First-principles data

| crystal | symmetry | system | experimental value | method | remark | volume [Å³/atom] |
|---|---|---|---|---|---|---|
| Au2Pb | Fd-3m | -0.5% biaxial strain in the (001) plane | unstrained Au2Pb (Fd-3m): volume = 20.75 Å³/atom (diffraction) | EAM (force field) | - | 21.0 |
| BaYSe2F | P4/mmm | - | - | r²SCAN | - | 27.2 |
| SrRh6Sn3As | P-6m2 | - | - | PET-OMAD-S (machine-learned potential) | - | 17.4 |
| TaTi4W5 | P4/mmm | - | - | EAM (force field) | - | 16.6 |
| P8SeS5 | C2/m | - | - | r2SCAN+D3(BJ) | - | 19.0 |
| Nb3Mo2Ru | Cmmm | -0.75% biaxial strain in the (001) plane | - | r²SCAN | - | 16.2 |
| TiMoReS6 | P3m1 | - | - | rVV10 | - | 18.7 |
| TaFeB2 | Pnma | - | - | r²SCAN | - | 9.5 |
| In6AlAs6P | R3m | - | - | HSE | - | 27.1 |
| CsRhS2 | R3m | - | - | rVV10 | - | 23.2 |
| Rh8Au | I4/mmm | -2% equibiaxial strain in (001) | - | GGA-PBEsol | - | 13.7 |
| NiAu4Cu3 | Pmmm | - | - | HISS | doubtful: it relaxed to a cell whose proportions differ from the given one's by over 8% | 14.5 |
| Co3RuNi4Si4 | Cc | - | - | SevenNet-l3i5 (machine-learned potential) | doubtful: it relaxed to a cell whose proportions differ from the given one's by over 8% | 11.4 |
| PdNi3 | Imm2 | without spin polarization | - | GGA-PBEsol | - | 11.5 |
| Co2NiSi2 | R3m | - | - | r²SCAN | - | 10.5 |
| Be2SnPbP4 | I-4 | - | - | r²SCAN | - | 20.4 |
| ScCsSe2O8 | P-3m1 | - | - | MACE-MPA-0 (machine-learned potential) | - | 19.9 |
| Cd3HgZn4Se8 | R3m | - | - | r²SCAN | - | 25.8 |
| C3H5N9 | P-1 | -3% equibiaxial strain in (001) | unstrained C3H5N9 (P-1): volume = 9.92 Å³/atom (150 K, diffraction) | r2SCAN+D3(BJ)-ATM | - | 9.4 |
| Ag2AlH5 | P4/mmm | - | - | GGA-PBEsol | - | 10.3 |
| Pd3In2Sn3 | R-3m | at 10 GPa | - | HSE | - | 18.6 |
| SrZnGe2O6 | R-3 | - | - | MACE-MPA-0 (machine-learned potential) | - | 13.7 |
| InAl7As7P | Cm | +3% equibiaxial strain in (100) | - | SevenNet-0 (machine-learned potential) | - | 24.7 |
| TaOBr3 | Aem2 | - | - | PET-OMat-S+D3(BJ) (machine-learned potential) | - | 32.2 |